Calculated properties

## C5H3Cl2N in Fmm2
optB88-vdW results
volume: 13.2 Å³/atom

## Cr2V5Ti in I4/mmm
r2SCAN+rVV10 results
volume: 13.0 Å³/atom

## SnGa2MgN4 in Pmm2
GLLB-SC results
electron effective mass: 0.17 m_e

## ZrIn4Te4 in P-1
r2SCAN results
remark: without LO-TO splitting
highest zone-center phonon: 165 cm-1

## Hf3Rh2AuAl3 in P-62m
SevenNet-0 (machine-learned potential) results
remark: doubtful: it relaxed to a cell whose proportions differ from the given one's by over 8%
volume: 17.3 Å³/atom

## Ag2BrI in P4/mmm, on the lattice of Na2BrI
PBEsol results
elastic constant C11: 26.80 GPa
elastic constant C12: 6.34 GPa
elastic constant C13: 17.26 GPa
elastic constant C33: 14.35 GPa
elastic constant C44: 9.60 GPa

## stannous sulfide (SnS) in P2_1/m, same cell size and shape as SnSe
M06-SX results
computed band gap: 1.66 eV
experiment: unstrained SnS (alpha-SnS, orthorhombic Pnma): band gap 1.05 eV

## Mg4SSe3 in Amm2, +3.6% (001) biaxial strain
GLLB-SC results
computed band gap: 4.78 eV

## RbBiCl6 in R-3m, on the lattice of CsBiCl6
evGW@r2SCAN results
computed smallest direct gap: 4.132 eV

## SnSeTe, ultrathin sheet, under an in-plane biaxial strain of +2%
LDA results
computed band gap: 0.00 eV

## Hf2Co6B in Fm-3m
vdW-DF2 results
density of states within about 0.2 eV of the Fermi level: 0.601 states/eV per atom
spin polarisation near the Fermi level: -36.23 %
largest spin moment on one atom: 0.551 μB

## SnTe3 in P2_1/m, same cell size and shape as FeTe3
r2SCAN+rVV10 results
density of states within about 0.2 eV of the Fermi level: 0.454 states/eV per atom